Computed values

r²SCAN gives La<sub>2</sub>PdGa (P4/mmm) an a-axis lattice constant of 3.672 Å, a length of lattice vector c of 7.652 Å, a theoretical density of 7.305 g/cm^3, an average nearest-neighbor distance of 3.204 Å and a minimum atomic pair distance r<sub>min</sub> of 3.181 Å.
r²SCAN gives YZnIn<sub>6</sub> (P4/mmm) an a-axis lattice constant of 6.673 Å and a length of lattice vector c of 4.329 Å.
r²SCAN gives Ti substituting for Nb (site 1 of 2) in Hf2Nb3C5 (C2/m) (1 in 9) an a-axis lattice constant of 5.549 Å, a unit-cell parameter b of 3.204 Å, a length of lattice vector c of 13.22 Å, an avg. dopant–NN distance (6 neighbors) of 2.235 Å and a relative change in volume per atom of -0.536 %.
r²SCAN predicts that Sr<sub>2</sub>MgPt<sub>2</sub>Sn<sub>3</sub> (Cm) has an a-axis lattice constant of 11.56 Å, a unit-cell parameter b of 4.440 Å, a length of lattice vector c of 7.660 Å, a theoretical density of 7.989 g/cm^3, an average nearest-neighbor distance of 2.858 Å and a β (conventional cell) of 91.05 deg.
r2SCAN+rVV10 gives GeBi<sub>4</sub>Te<sub>7</sub> (P-3m1) an a-axis lattice constant of 4.359 Å and a length of lattice vector c of 24.41 Å. As measured, GeBi4Te7 (P-3m1) has a = 4.356, c = 23.928 Å (trigonal, XRD).
r²SCAN gives P substituting for N in Mo2AlN (P63/mmc) (25% P) an a-axis lattice constant of 2.860 Å, a length of lattice vector c of 14.97 Å, an avg. dopant–NN distance (6 neighbors) of 2.489 Å and a relative change in volume per atom of 3.979 %.
r²SCAN predicts that Ti<sub>2</sub>TaNbC<sub>4</sub> (I4/mmm) has an a-axis lattice constant of 4.412 Å and a length of lattice vector c of 8.792 Å.
r²SCAN predicts that a Sn<sub>As</sub> center (next to 3 Ga and 1 In) in InGa<sub>3</sub>As<sub>2</sub>Sb<sub>2</sub> (Cm) (12.5% Sn doping) has an a-axis lattice constant of 14.13 Å, a unit-cell parameter b of 4.264 Å, a length of lattice vector c of 7.410 Å, an avg. dopant–NN distance (4 neighbors) of 2.655 Å and a relative change in volume per atom of 1.219 %.
r²SCAN predicts that BaPt<sub>2</sub>Cd<sub>4</sub> (P4<sub>2</sub>/mnm) has an a-axis lattice constant of 8.438 Å and a length of lattice vector c of 4.458 Å. As measured, it has a = 8.372, c = 4.462 Å (293 K, diffraction).
r²SCAN gives a sheet of ScSbSeTe2 an a-axis lattice constant of 4.070 Å, a unit-cell parameter b of 7.438 Å and a thickness between the outermost atoms of 6.916 Å.
r²SCAN gives a Cr<sub>W</sub> center in WTi<sub>2</sub>SiC<sub>4</sub> (P3m1) (1 out of 4) an a-axis lattice constant of 3.253 Å, a length of lattice vector c of 10.67 Å, an avg. dopant–NN distance (4 neighbors) of 1.962 Å and a relative change in volume per atom of -0.951 %.
r²SCAN predicts that SrTiSb2 (R-3m) has an a-axis lattice constant of 4.191 Å, a length of lattice vector c of 22.44 Å, a theoretical density of 5.531 g/cm^3, an average nearest-neighbor distance of 2.960 Å and a minimum atomic pair distance r<sub>min</sub> of 2.847 Å.
r²SCAN predicts that Zn2WO4 (C2/c) has an a-axis lattice constant of 7.923 Å, a unit-cell parameter b of 10.90 Å and a length of lattice vector c of 4.788 Å.
r²SCAN gives K<sub>2</sub>Mo<sub>3</sub>As<sub>3</sub> (P-6m2) an a-axis lattice constant of 10.18 Å and a length of lattice vector c of 4.436 Å.
r²SCAN gives a P<sub>Se</sub> center (site 1 of 2) in BaGa<sub>2</sub>Se<sub>4</sub> (Cccm) (1 out of 16) an a-axis lattice constant of 6.298 Å, a unit-cell parameter b of 11.35 Å, a length of lattice vector c of 11.48 Å, an avg. dopant–NN distance (2 neighbors) of 2.354 Å and a relative change in volume per atom of -0.391 %.
r²SCAN gives HfTaGe (I4/mmm) an a-axis lattice constant of 3.854 Å and a length of lattice vector c of 14.72 Å.
r²SCAN gives a Co<sub>Ni</sub> center (site 2 of 2) in Ni<sub>6</sub>ZnSn (P-6m2) (1 out of 18) an a-axis lattice constant of 5.145 Å, a length of lattice vector c of 4.136 Å, an avg. dopant–NN distance (12 neighbors) of 2.552 Å and a relative change in volume per atom of 0.254 %.
r²SCAN predicts that an As<sub>Ge</sub> center (site 1 of 2) in ordered Ge<sub>0.25</sub>Si<sub>0.75</sub> (P-4m2) (1 out of 12) has an a-axis lattice constant of 3.892 Å, a length of lattice vector c of 16.39 Å, an avg. dopant–NN distance (4 neighbors) of 2.433 Å and a relative change in volume per atom of -0.197 %.
r²SCAN predicts that a Cr<sub>Nb</sub> center (6-fold site) in Nb<sub>3</sub>Si<sub>2</sub> (P4/mbm) (1 out of 18) has an a-axis lattice constant of 6.729 Å, a length of lattice vector c of 3.487 Å, an avg. dopant–NN distance (6 neighbors) of 2.577 Å and a relative change in volume per atom of -0.570 %.
HSE06 predicts that an Al<sub>Ge</sub> center (site 2 of 2) in Ge<sub>2</sub>ZrTiO<sub>6</sub> (R3m) (1 out of 6) has an a-axis lattice constant of 5.630 Å, a length of lattice vector c of 14.45 Å, an avg. dopant–NN distance (3 neighbors) of 1.823 Å and a relative change in volume per atom of 0.098 %.
PBEsol predicts that Bi substituting for Pb (site 2 of 4) in Pb4Sn3S7 (R3m) (25% Bi) has an a-axis lattice constant of 4.165 Å, a length of lattice vector c of 69.47 Å, an avg. dopant–NN distance (6 neighbors) of 2.855 Å and a relative change in volume per atom of 0.255 %.
r²SCAN predicts that YAuSi (P31m) has an a-axis lattice constant of 7.000 Å and a length of lattice vector c of 4.158 Å.
r²SCAN predicts that a Sc<sub>Ca</sub> center in CsCaP (P4/nmm) (1 out of 8) has an a-axis lattice constant of 5.070 Å, a length of lattice vector c of 8.008 Å, an avg. dopant–NN distance (4 neighbors) of 2.667 Å and a relative change in volume per atom of -1.667 %.
r²SCAN gives an Al<sub>W</sub> center in D019 WIr<sub>3</sub> (1 out of 6) an a-axis lattice constant of 5.507 Å, a length of lattice vector c of 4.402 Å, an avg. dopant–NN distance (12 neighbors) of 2.747 Å and a relative change in volume per atom of -0.495 %.
r²SCAN gives a Nb<sub>In</sub> center in D019 Ti<sub>3</sub>In (1 out of 6) an a-axis lattice constant of 5.895 Å, a length of lattice vector c of 4.777 Å, an avg. dopant–NN distance (12 neighbors) of 2.903 Å and a relative change in volume per atom of -0.015 %.
PBEsol gives Cs<sub>2</sub>PdH<sub>2</sub> (Pnnm) an a-axis lattice constant of 6.825 Å, a unit-cell parameter b of 8.336 Å and a length of lattice vector c of 5.422 Å.
r²SCAN gives Zr<sub>5</sub>CSb<sub>3</sub> (P6<sub>3</sub>/mcm) an a-axis lattice constant of 8.401 Å and a length of lattice vector c of 5.876 Å.
PBEsol predicts that YCsSe<sub>2</sub> (R-3m) has an a-axis lattice constant of 4.187 Å, a length of lattice vector c of 24.68 Å, a theoretical density of 5.049 g/cm^3, an average nearest-neighbor distance of 3.033 Å and an Y–neighbour distance averaged over the 6 closest atoms of 2.869 Å.
PBEsol predicts that a Gd<sub>Sr</sub> center (4-fold site) in SrHfO<sub>3</sub> (Cmcm) (1 out of 8) has an a-axis lattice constant of 8.073 Å, a unit-cell parameter b of 8.132 Å, a length of lattice vector c of 8.187 Å, an avg. dopant–NN distance (4 neighbors) of 2.378 Å and a relative change in volume per atom of -0.555 %.
r²SCAN gives a Ru<sub>Ni</sub> center in ilmenite NiTiO<sub>3</sub> (1 out of 8) (remark: not the ground state) an a-axis lattice constant of 5.045 Å, a length of lattice vector c of 13.68 Å, an avg. dopant–NN distance (6 neighbors) of 2.078 Å and a relative change in volume per atom of 0.483 %.
r²SCAN predicts that an Au<sub>Zn</sub> center (5-fold site) in Ba<sub>2</sub>MgZn<sub>3</sub>Ga<sub>4</sub> (C222) (1 out of 9) has an a-axis lattice constant of 6.387 Å, a unit-cell parameter b of 6.407 Å, a length of lattice vector c of 11.20 Å, an avg. dopant–NN distance (5 neighbors) of 2.695 Å and a relative change in volume per atom of 0.060 %.
r²SCAN predicts that a Ni<sub>Cu</sub> center in Ba<sub>2</sub>Cu<sub>2</sub>SSe<sub>2</sub> (C2/m) (1 out of 8) has an a-axis lattice constant of 12.28 Å, a unit-cell parameter b of 4.186 Å, a length of lattice vector c of 7.775 Å, an avg. dopant–NN distance (6 neighbors) of 2.550 Å and a relative change in volume per atom of -0.198 %.